Calculated properties

C2N2O6S2 (space group C2/c, #15), at 3 GPa; r2SCAN+D3(BJ); average volume per atom: 11 Å³ per atom
BiPb2I (space group R-3m, #166); CAM-B3LYP (remark: doubtful: it relaxed to a cell whose proportions differ from the given one's by over 8%); average volume per atom: 37 Å³ per atom
K5HBr4 (space group R-3m); PET-MAD-S 1.6 (machine-learned potential); average volume per atom: 34 Å³ per atom
Ca3ZnTaNbO9 (space group P3m1); DFT (PBEsol); average volume per atom: 13 Å³ per atom
CoNi3Si2 (space group P-6m2); PET-OMat-S (machine-learned potential); average volume per atom: 11 Å³ per atom
CuNb (space group Pm-3m); DFT (PBEsol); average volume per atom: 15 Å³ per atom
YCa3 (space group Cmmm, #65), at 6 GPa; PET-MAD-S 1.6 (machine-learned potential); average volume per atom: 32 Å³ per atom
Ta2Sn3Te10 (space group P-3m1), +2% biaxial strain in the (0001) plane; r2SCAN+D3(BJ); average volume per atom: 31 Å³ per atom
Mg2Si (space group Pnma, #62), at 8 GPa; DFT (r2SCAN); average volume per atom: 17 Å³ per atom [expt.: Mg2Si (Fm-3m) at ambient pressure: volume 21.34 Å³/atom (diffraction)]
PtPd2Yb (space group P4/mmm, #123), +0.8% (001) biaxial strain; hybrid DFT (HSE06); average volume per atom: 17 Å³ per atom
PdNi6Cu2In3 (space group P3m1); PET-OMat-S (machine-learned potential); average volume per atom: 14 Å³ per atom
Nb3Hf2N4 (space group P-3m1, #164); r2SCAN-L; average volume per atom: 12 Å³ per atom